DFT results

With PBEsol, we obtain for O8Si3Sn in No. 12 a cell volume per atom of 8.8 Å3/atom.
With PET-OMat-S (machine-learned potential), we obtain for MgO3Zn2 in No. 36 a cell volume per atom of 12.3 Å3/atom.
Calculations on AsCd2O6Y in No. 146 with r2SCAN yield a cell volume per atom of 12.1 Å3/atom.
Calculations on GeNa2PbSe4 in No. 8 with r2SCAN yield a cell volume per atom of 25.6 Å3/atom.
With BLYP, we obtain for Si4TiZn2Zr in No. 99 a cell volume per atom of 16.3 Å3/atom.
Calculations on BrIPb in No. 12 with r2SCAN+rVV10 yield a cell volume per atom of 39.0 Å3/atom.
With r2SCAN-L, we obtain for AlAs4Ga2In in No. 38 (ε_[100] = -1%, uniaxial) a cell volume per atom of 24.2 Å3/atom.
Calculations on Cu3O4Zn in No. 215 with PBEsol yield a cell volume per atom of 11.2 Å3/atom.
With PET-OMAD-S (machine-learned potential), we obtain for BaInPtSn2 in No. 44 (+1.6% (001) biaxial strain) a cell volume per atom of 26.7 Å3/atom.
When unstrained SrO2 (I4/mmm) is measured, the volume is 13.76 Å³/atom (diffraction). Calculations on SrO2 in Cmcm (+1% biaxial strain in the (001) plane) with r2SCAN+D3(BJ) yield a cell volume per atom of 17.4 Å3/atom.
Calculations on InAlS3 in Cmc21 with BEEF-vdW yield a cell volume per atom of 24.0 Å3/atom.
Calculations on Be2SSe4Zn3 in No. 160 (under 6 GPa) with LDA yield a cell volume per atom of 17.8 Å3/atom.